DFT results

With r2SCAN meta-GGA, we obtain for SrCu2O2 (I41/amd) (-1% uniaxial strain along [001]) an elastic strain energy of 0.728 meV/atom and a σ (uniaxial, tension positive) of -1.466 GPa.

Calculations on Cd2AgInS4 (Cm) with DFT-LDA (remark: doubtful: it includes the strain energy of another functional's geometry) yield a formation energy of -0.6 eV per atom.

Calculations on Mg3CdAs8 (C222) with optB88-vdW yield an electron band mass of 0.16 m0.

With r2SCAN+rVV10, we obtain for Cu2WBr6 (R-3) a magnetic moment per atom of 0.2 μ_B/atom.

With PBEsol+DMFT, we obtain for D022 VPd3 (I4/mmm) (+2% biaxial strain in the (001) plane) a long-time d-shell moment in the paramagnet (maximum over sites) of 1.232 μ_B, a maximum short-time (τ = 0) d-shell moment of 2.278 μ_B and a mass enhancement factor of 1.960.

With r2SCAN meta-GGA, we obtain for MnP-type palladium monogermanide a ρ of 9.214 g/cm3, a mean distance to the closest neighbouring atom of 2.495 Å, a cell parameter a of 5.776 Å, a lattice constant b of 3.554 Å, a cell length c of 6.288 Å and a Pd–neighbour distance averaged over the 10 closest atoms of 2.742 Å. Measurements on it find a = 5.8, b = 3.5 Å (powder, X-ray diffraction, on the paper's own axes).

Calculations on YP2 (P6/mmm) with HSE06 hybrid DFT yield a DOS within ~0.2 eV of EF of 0.364 states/eV per atom and a mean magnitude of the group velocity on the Fermi surface of 9.970 10⁵ m/s.

With rVV10, we obtain for Nb3Te2 (I4/mmm) (-1% biaxial strain in the (001) plane) a min. optical phonon freq. at Γ (imag. as negative) of 53.73 cm⁻¹.

With LAK, we obtain for SnZrSi2O7 (C2) a calculated electronic band gap of 3.5 eV.

Calculations on ScGaAl2N4 (Pm) (-1.5% biaxial strain in the (100) plane) with r2SCAN meta-GGA yield a volume of 11 A^3/atom.

Calculations on In5AlP4Sb2 (P3m1) (-1.5% uniaxial strain along [1-100]) with SevenNet-l3i5 (machine-learned potential) yield a min. optical phonon freq. at Γ (imag. as negative) of 20.52 cm⁻¹.

With r2SCAN meta-GGA, we obtain for Bi4O7 (P-1) (+2% biaxial strain in the (001) plane) (remark: without LO-TO splitting) a highest Γ-point phonon frequency of 650 cm⁻¹.

Calculations on CsVSe3 (C2221) with HSE06 hybrid DFT yield a formation energy of -0.9 eV per atom.

With DFT (PBEsol), we obtain for antifluorite dimagnesium silicide (remark: doubtful: the gap is so narrow that the bands may be crossed or inverted) a calculated lowest direct band-gap energy E_dir of 1.887 eV. Experiment gives it a smallest direct gap of 2.17 eV (roughly, at 77 K, by reflectivity).

Calculations on InGeSb2 (R-3m) (on the lattice of InSnSb2) with AM05 yield a DOS within ~0.2 eV of EF of 0.607 states/eV per atom and a mean magnitude of the group velocity on the Fermi surface of 9.078 10⁵ m/s.

Calculations on CaPt3B (P4mm) with DFT (PBEsol) yield a formation energy of -0.7 eV per atom.